## HfSn2Se6 (space group C2/m)
DFT (LDA) results
calculated energy gap: 0.0 eV

## zinc-blende BP (space group F-43m), (110) surface, 9.6 Å film
DFT-PBEsol results
calculated energy gap: 0.4 eV
observed: bulk BP (zinc blende, F-43m): band gap = 2.0 eV

## rutile titanium(IV) oxide (space group P4₂/mnm)
DFT-PBEsol results
calculated energy gap: 1.9 eV
observed: band gap = 3.0 eV (rutile, direct)

## rhombohedral PbHgTe₂ (space group R3m)
HSE06@PBE results
calculated energy gap: 0.9 eV

## monoclinic Sc₃InN₄(010) surface (space group C2/m), 8.0 Å slab
DFT-PBE results
calculated energy gap: 0.4 eV

## trigonal Cd₂PI(11-20) surface (space group P3m1), 10.9 Å slab
PBE0@PBE results
calculated energy gap: 2.4 eV

## trigonal GeSi₂(11-20) surface (space group P3m1), 3.9 Å thick hydrogen-passivated film
HSEsol results
calculated energy gap: 2.8 eV

## CsCl (space group Pm-3m), (110) surface, 14.0 Å film
DFT (LDA) results
calculated energy gap: 4.6 eV
observed: bulk CsCl (Pm-3m): band gap = 8.3 eV

## C (space group R-3m), sheet, 5 layers
HSEsol results
calculated energy gap: 0.0 eV
observed: C (graphene, P6/mmm): band gap = 0.0 eV (monolayer)

## orthorhombic WMoGeSi₃ (space group Amm2)
DFT-PBEsol results
calculated energy gap: 0.0 eV

## calcium dicarbide-II(010) surface (space group C2/c), 8.2 Å slab
DFT (LDA) results
calculated energy gap: 2.0 eV

## tetragonal Sr₂CaMgF₈ (space group I4/mmm)
DFT-r2SCAN results
calculated energy gap: 7.0 eV

## monoclinic cadmium carbodiimide (space group C2/m)
DFT-r2SCAN results
calculated energy gap: 2.8 eV

## monoclinic GaAl₄As₅ (space group Cm)
DFT-r2SCAN results
calculated energy gap: 1.8 eV

## BaCd2P2 (space group P-3m1), (10-11) surface, 10.3 Å film
PBE0@PBE results
calculated energy gap: 2.2 eV
observed: bulk BaCd2P2 (P-3m1): band gap = 1.46 eV (powder, photoluminescence)

## triclinic TiGeSi₂N₄O₂ (space group P1)
DFT-HSE06 results
calculated energy gap: 4.2 eV

## trigonal InAl₂P₂As(11-20) surface (space group P3m1), 6.0 Å slab
HSEsol results
calculated energy gap: 1.1 eV

## tetragonal AlBP₂ (space group P-4m2)
DFT-r2SCAN results
calculated energy gap: 0.9 eV

## monoclinic Sn₂GeSi₅ (space group Pm)
DFT-PBEsol results
calculated energy gap: 0.2 eV

## monoclinic Al₃InP₂Sb₂(010) surface (space group Cm), 4.2 Å slab
DFT-PBEsol results
calculated energy gap: 1.7 eV

## orthorhombic zinc silicon nitride (space group Pna2₁)
DFT (LDA) results
calculated energy gap: 3.7 eV

## hexagonal tantalum monophosphide(11-20) surface (space group P-6m2), 11.5 Å slab
DFT-r2SCAN results
calculated energy gap: 0.0 eV
observed: bulk TaP (I41md): band gap = 0 eV (metallic, no gap)

## tetragonal Hf₂GeSiO₈ (space group I-4)
HSE06@PBE results
calculated energy gap: 6.5 eV

## Nb2W2S5TeSe2 (space group Pm)
DFT (LDA) results
calculated energy gap: 0.0 eV

## SbAsO4, sheet
GLLB-SC results
calculated energy gap: 5.9 eV

## rhombohedral Bi₂Te₂S (space group R-3m), sheet, 1L
PBE0@PBE results
calculated energy gap: 2.1 eV
observed: bulk Bi2Te2S (R-3m): band gap = 0.22 eV (polycrystal, from the Seebeck coefficient against temperature)

## tetragonal SrCaPCl(110) surface (space group P4/mmm), 12.1 Å slab
DFT-HSE06 results
calculated energy gap: 1.5 eV

## monoclinic Ge₂Bi₃SbTe₈ (space group Pm)
HSE06@PBE results
calculated energy gap: 0.7 eV

## trigonal cobalt ditelluride (space group P-3m1), sheet, N = 3 layers
rev-vdW-DF2 results
calculated energy gap: 0.0 eV
observed: bulk CoTe2 (Pnnm): band gap = 0 eV (a metal, no gap)

## orthorhombic SrCa₂F₆(110) surface (space group Immm), 13.0 Å slab
DFT-PBE results
calculated energy gap: 6.5 eV

## monoclinic Hf₂TiSe₃Te₃ (space group Cm), sheet, 1L
vdW-DF-C09 results
calculated energy gap: 0.0 eV

## cubic red copper oxide(111) surface (space group Pn-3m), 7.3 Å slab
LDA+U results
calculated energy gap: 0.9 eV
observed: bulk Cu2O (cuprite, Pn-3m): band gap = 2.06 eV